- LiScMn2O4 in Pmmm: DFT-PBEsol near-Fermi-level density of states (DOS, window half-width ≈ 0.4 eV) 0.290 states/eV per atom, maximum site-projected spin moment 2.503 Bohr magnetons
- L11 PdPt in No. 166: DFT-PBEsol (remark: doubtful) near-Fermi-level density of states (DOS, window half-width ≈ 0.4 eV) 1.537 states/eV per atom
- BaHfNi4Al6 in P6/mmm: DFT (LDA) near-Fermi-level density of states (DOS, window half-width ≈ 0.4 eV) 0.585 states/eV per atom
- orthorhombic Co3Ni2Si10 in No. 71, +3% biaxial strain in (001), no Poisson relaxation: DFT-PBEsol near-Fermi-level density of states (DOS, window half-width ≈ 0.4 eV) 0.241 states/eV per atom, mean biaxial stress (tension positive) 10.98 GPa
- monoclinic Hf3CN2 in No. 12, ordered C2/m structure with 44% unlike-atom pairs: DFT (r2SCAN) near-Fermi-level density of states (DOS, window half-width ≈ 0.4 eV) 0.236 states/eV per atom, ΔE relative to the C2/m ordered structure (50% unlike pairs) -2.227 meV/atom
- Ta6AsP5 in P-62m, +3% uniaxial strain along [0001], other dimensions held: DFT-PBEsol near-Fermi-level density of states (DOS, window half-width ≈ 0.4 eV) 0.322 states/eV per atom, energy relative to the unstrained structure 17.16 meV/atom, uniaxial tensile stress (negative in compression) 11.72 GPa
- tetragonal Hf2ZrNbO8 in No. 115: DFT-PBEsol (remark: doubtful) near-Fermi-level density of states (DOS, window half-width ≈ 0.4 eV) 0.260 states/eV per atom
- rhombohedral CeC3O6H3 in No. 160, (0001) in-plane biaxial strain of -2%: DFT-PBEsol (remark: doubtful) near-Fermi-level density of states (DOS, window half-width ≈ 0.4 eV) 0.518 states/eV per atom
- monoclinic MgCu7O8 in No. 6: DFT (r2SCAN) near-Fermi-level density of states (DOS, window half-width ≈ 0.4 eV) 0.944 states/eV per atom
- tetragonal Mn3AgN in No. 115, (001) in-plane biaxial strain of +2%: DFT-PBEsol near-Fermi-level density of states (DOS, window half-width ≈ 0.4 eV) 0.822 states/eV per atom, maximum site-projected spin moment 3.051 Bohr magnetons, energy relative to the unstrained structure 7.425 meV/atom, mean biaxial stress (tension positive) 5.121 GPa [experimental value: unstrained Mn3AgN (Pm-3m): ordered moment 3.1 μB (powder, for Mn, 4.2 K, neutron diffraction)]
- AuAg2CuIn12 in Pmm2, at 2 GPa: SCAN near-Fermi-level density of states (DOS, window half-width ≈ 0.4 eV) 0.310 states/eV per atom
- trigonal Ti2Nb3VN6 in No. 156: rSCAN near-Fermi-level density of states (DOS, window half-width ≈ 0.4 eV) 0.470 states/eV per atom
- monoclinic HfZr2TaSe8 in No. 12, [001]–[010] shear strain: +2.4%: PBE+D3(BJ) (remark: doubtful) near-Fermi-level density of states (DOS, window half-width ≈ 0.4 eV) 0.284 states/eV per atom
- trigonal NbW2MoS8 in No. 156, (0001) in-plane biaxial strain of -0.5%: r2SCAN+D3(BJ) near-Fermi-level density of states (DOS, window half-width ≈ 0.4 eV) 0.195 states/eV per atom, energy relative to the unstrained structure 0.887 meV/atom, mean biaxial stress (tension positive) -1.440 GPa
- tetragonal Ta5Ge3 in No. 140: DFT-PBEsol near-Fermi-level density of states (DOS, window half-width ≈ 0.4 eV) 0.374 states/eV per atom
- monoclinic ordered PtNiGe0.5Si0.5 in No. 8, keeping the Pt2Pd2GeSi lattice: DFT (LDA) near-Fermi-level density of states (DOS, window half-width ≈ 0.4 eV) 0.462 states/eV per atom
- hexagonal Zr10Al3Sb3 in No. 189, +2.4% biaxial strain in (0001), no Poisson relaxation: DFT-PBE near-Fermi-level density of states (DOS, window half-width ≈ 0.4 eV) 0.674 states/eV per atom, energy relative to the unstrained structure 21.42 meV/atom, mean biaxial stress (tension positive) 6.198 GPa
- orthorhombic WGeSi in No. 72, +2.4% uniaxial deformation along [010]: DFT-PBE near-Fermi-level density of states (DOS, window half-width ≈ 0.4 eV) 0.191 states/eV per atom
- Zr4Al2CO in P-3m1: optB88-vdW near-Fermi-level density of states (DOS, window half-width ≈ 0.4 eV) 0.456 states/eV per atom
- trigonal Pb3Si5C4 in No. 156, P = 8 GPa: DFT (LDA) near-Fermi-level density of states (DOS, window half-width ≈ 0.4 eV) 0.196 states/eV per atom
- monoclinic ordered TiS1.75Te0.25 in No. 6, (001) in-plane biaxial strain of -2%: DFT (LDA) near-Fermi-level density of states (DOS, window half-width ≈ 0.4 eV) 0.467 states/eV per atom
- tetragonal NaLaVO4 in No. 107, (101)-layered antiferromagnetic order: DFT-PBE (remark: doubtful) near-Fermi-level density of states (DOS, window half-width ≈ 0.4 eV) 0.370 states/eV per atom
- ScNbFe4 in P-6m2: DFT-PBE near-Fermi-level density of states (DOS, window half-width ≈ 0.4 eV) 1.027 states/eV per atom, spin polarization P close to the Fermi level -3.64 %, maximum site-projected spin moment 1.781 Bohr magnetons
- MgZn2-type HfAl2, +3% biaxial strain in (0001), no Poisson relaxation: SCAN (remark: doubtful: the average over energy may be far from the value at the Fermi level itself, and can even change the other way) near-Fermi-level density of states (DOS, window half-width ≈ 0.4 eV) 0.372 states/eV per atom
- TiV4Si3 in I4/mcm, +2.4% biaxial strain in the (001) plane, other dimensions held: DFT (r2SCAN) (remark: doubtful: the average over energy may be far from the value at the Fermi level itself, and can even change the other way) near-Fermi-level density of states (DOS, window half-width ≈ 0.4 eV) 0.772 states/eV per atom
- trigonal IrCo2 in No. 156, +0.5% uniaxial deformation along [1-100]: DFT-PBE near-Fermi-level density of states (DOS, window half-width ≈ 0.4 eV) 1.162 states/eV per atom, maximum site-projected spin moment 1.721 Bohr magnetons, energy relative to the unstrained structure 0.354 meV/atom, uniaxial tensile stress (negative in compression) 1.788 GPa
- Zn2Mn2N in Cmmm: DFT-PBE near-Fermi-level density of states (DOS, window half-width ≈ 0.4 eV) 0.604 states/eV per atom, maximum site-projected spin moment 3.582 Bohr magnetons
- B19 Mg0.5Cd0.5: DFT-PBE near-Fermi-level density of states (DOS, window half-width ≈ 0.4 eV) 0.297 states/eV per atom
- tetragonal KNb4O5F in No. 123, [100]–[001] shear strain: +1.8%: r2SCAN+rVV10 near-Fermi-level density of states (DOS, window half-width ≈ 0.4 eV) 0.203 states/eV per atom
- orthorhombic AgCuAs2S2 in No. 31: DFT-PBE near-Fermi-level density of states (DOS, window half-width ≈ 0.4 eV) 0.097 states/eV per atom
- monoclinic Al8C3Si3 in No. 8, +3% biaxial strain in (001), no Poisson relaxation: DFT-PBEsol near-Fermi-level density of states (DOS, window half-width ≈ 0.4 eV) 0.221 states/eV per atom, mean biaxial stress (tension positive) 5.682 GPa
- Mn5CdTe in P4/mmm: DFT (r2SCAN) near-Fermi-level density of states (DOS, window half-width ≈ 0.4 eV) 0.736 states/eV per atom, maximum site-projected spin moment 3.806 Bohr magnetons